Computed values

Tm$_3$PbC (Pm$\bar{3}$m); r2SCAN; atomic volume: 23.0 Å^3/atom
C$_6$H$_{12}$Cl$_2$HgN$_4$Te$_3$ (P$\bar{1}$); rVV10; atomic volume: 13.9 Å^3/atom
InGa$_2$Al$_3$As$_6$ (P3m1); HSE06 (remark: doubtful: the cell may not be fully relaxed); atomic volume: 23.6 Å^3/atom
In$_{12}$C$_2$P$_3$N (P1), +2.4% biaxial strain parallel to (001); r2SCAN; atomic volume: 21.1 Å^3/atom
MnCo$_4$Fe$_4$ (I4/mmm); MACE-MPA-0 (machine-learned potential); atomic volume: 11.4 Å^3/atom
C10H6Se2 (P-1), at 1 GPa; rVV10; atomic volume: 11.0 Å^3/atom; vs expt.: C10H6Se2 (P-1) at ambient pressure: volume = 12.25 Å³/atom (298 K, diffraction)
Cr$_3$Fe$_3$Ge$_2$ (R32); PET-OMat-S (machine-learned potential); atomic volume: 11.9 Å^3/atom
Ca$_3$Sn$_2$GeF$_{18}$ (R32); PET-MAD-S 1.6 (machine-learned potential); atomic volume: 14.6 Å^3/atom
RbVBr$_3$ (P6$_3$/mmc), -1.5% axial strain in the [1$\bar{1}$00] direction; MACE-MPA-0 (machine-learned potential); atomic volume: 32.5 Å^3/atom; vs expt.: unstrained RbVBr3 (P63/mmc): volume = 29.85 Å³/atom (diffraction)
C$_{10}$H$_6$As$_4$O$_4$ (Fmmm); rVV10; atomic volume: 14.9 Å^3/atom
Cu3W13 (Amm2); HISS; atomic volume: 15.2 Å^3/atom
ZnIn$_2$SnN$_4$ (Pm); PET-OMAD-S (machine-learned potential); atomic volume: 14.5 Å^3/atom